First-principles data

Ni<sub>5</sub>Pt<sub>3</sub>CoFe<sub>3</sub> (Pmmm), +0.75% shear deformation between [001] and [100]; GGA-PBEsol; net magnetization: 1.25 μB per atom
Ta<sub>2</sub>TiC<sub>3</sub> (Cmcm); GGA-PBE (remark: doubtful: it includes the strain energy of another functional's geometry); enthalpy of formation: -0.81 eV/atom
NbW<sub>2</sub>RuO<sub>8</sub> (Cmmm), at 6 GPa; GGA-PBEsol; volume: 10.8 Å3/atom
Sn<sub>2</sub>AgIrHf<sub>2</sub> (R3m), -1.6% uniaxial strain parallel to [1-100]; DFT-LDA; direction-averaged hole mass m<sub>h</sub> (harmonic mean): 0.537 m_0; energy relative to the unstrained structure: 2.999 meV atom⁻¹; uniaxial stress (+ tensile, − compressive): -2.868 GPa
TiZrHfN<sub>3</sub> (P3m1); GGA-PBE; unit-cell edge length a: 3.168 angstrom; lattice constant c: 7.711 angstrom; crystal density: 8.907 g cm⁻³; average nearest-neighbor distance: 2.212 angstrom
ZrGeSi<sub>4</sub>N<sub>8</sub> (R3m); GFN1-xTB (tight binding); m<sub>e</sub>*: 1.37 m_0
ordered Si<sub>0.5</sub>Ge<sub>0.5</sub> (Iba2), +3.6% (001) biaxial strain; GGA-PBEsol; energy relative to the unstrained structure: 23.90 meV atom⁻¹; mean in-plane stress σ<sub>∥</sub> (positive = tensile): 5.301 GPa
L12-ordered Pt<sub>3</sub>Ni; EAM (force field) (remark: not the ground state); Hill shear modulus: 74.23 GPa; E<sub>Hill</sub>: 203.7 GPa; elastic stiffness coefficient c<sub>11</sub>: 332.8 GPa; elastic stiffness coefficient c<sub>12</sub>: 231.6 GPa; elastic stiffness coefficient c<sub>44</sub>: 95.95 GPa
Rb2Y2S3O (Pm); MACE-MPA-0 (machine-learned potential); enthalpy of formation: -2.05 eV/atom
AgAu<sub>7</sub> (Pmmm), uniaxially strained by +1.5% along [001], zero transverse strain; GGA-PBEsol; average nearest-neighbor distance: 2.888 angstrom; minimum first-shell distance around Ag: 2.892 angstrom; distance from silver to the furthest atom in its first coordination sphere: 2.894 angstrom
ordered Nb<sub>0.5</sub>Ta<sub>0.5</sub> (Cmmm), lattice parameters set to NbW values; RPBE; total density of states (TDOS) at E<sub>F</sub>: 1.309 states/eV per atom; mean carrier speed at the Fermi energy: 5.688 10⁵ m/s
Li<sub>7</sub>Ge<sub>2</sub> (Cmmm); AM05; volume: 15.1 Å3/atom
AlMn<sub>2</sub>ErAs (I4mm); r²SCAN; theoretical E<sub>gap</sub>: 0.00 eV
Pb3HfTi2O9 (Pmm2); r²SCAN; enthalpy of formation: -2.61 eV/atom
FeLi<sub>2</sub>O<sub>2</sub> (P-3m1); CHGNet 0.3.0 (machine-learned potential); elastic stiffness coefficient c<sub>11</sub>: 105.5 GPa; elastic stiffness coefficient c<sub>12</sub>: 79.91 GPa; elastic stiffness coefficient c<sub>13</sub>: 47.04 GPa; elastic stiffness coefficient c<sub>33</sub>: 112.2 GPa; elastic stiffness coefficient c<sub>44</sub>: 10.21 GPa
HgCdCl<sub>2</sub>Br<sub>2</sub> (P2<sub>1</sub>/m), +0.8% uniaxial strain parallel to [010]; vdW-DF2; theoretical E<sub>gap</sub>: 2.18 eV
indium arsenide, (001) plane strained biaxially by -2.4%, remaining dimensions unchanged; DFT-LDA; theoretical E<sub>gap</sub>: 0.00 eV; vs expt.: unstrained InAs (zinc blende, F-43m): band gap 0.42 eV
FeNi<sub>3</sub> (Pmmn); WC; net magnetization: 1.18 μB per atom; vs expt.: Fe0.25Ni0.75 (Pm-3m): saturation moment per atom 1.22 μB (single crystal, 300 K, atomically ordered, volume magnetization)
lonsdaleite silicon; GGA-PBE; elastic stiffness coefficient c<sub>33</sub>: 206.1 GPa; elastic stiffness coefficient c<sub>44</sub>: 48.97 GPa; Voigt-Reuss-Hill Poisson ratio ν<sub>VRH</sub>: 0.218; Vickers hardness (empirical model): 9.331 GPa; v<sub>L</sub> (polycrystal): 8.663 km/s; S-wave velocity of the polycrystalline material: 5.202 km/s; vs expt.: Si (Fd-3m): Poisson's ratio 0.23 (substrate, approximate), microindentation hardness 1150 kgf/mm², longitudinal speed of sound 9 km/s (anisotropic); Si (cubic, Fd-3m): transverse speed of sound 5.344 km/s (0 K)
Fe4PtNi5 (P2/m), -3% biaxial strain in the (100) plane; GGA-PBE; net magnetization: 1.40 μB per atom
Zn<sub>2</sub>CdMgO<sub>4</sub> (Cm), (001) plane strained biaxially by +2%, remaining dimensions unchanged; MACE-MPA-0 (machine-learned potential); energy relative to the unstrained structure: 7.410 meV atom⁻¹; mean in-plane stress σ<sub>∥</sub> (positive = tensile): 4.259 GPa
4H-gold (P6<sub>3</sub>/mmc); GGA-PBEsol; density of states within about 0.2 eV of the Fermi energy: 0.295 states/eV per atom; mean carrier speed at the Fermi energy: 12.90 10⁵ m/s; Hill shear modulus: 26.74 GPa; E<sub>Hill</sub>: 76.31 GPa; elastic stiffness coefficient c<sub>11</sub>: 222.9 GPa; elastic stiffness coefficient c<sub>12</sub>: 167.3 GPa; vs expt.: Au (Fm-3m): shear modulus 28 GPa (hard); Au (fcc, Fm-3m): Young's modulus 80 GPa (293 K)
hcp aluminum (P6<sub>3</sub>/mmc), -0.8% (0001) biaxial strain; MEAM (force field); volume: 16.5 Å3/atom; vs expt.: unstrained Al (Fm-3m): volume 16.41 Å³/atom (diffraction)
MnAu (Pm-3m); GGA-PBEsol (remark: not the ground state); incompressibility: 136 GPa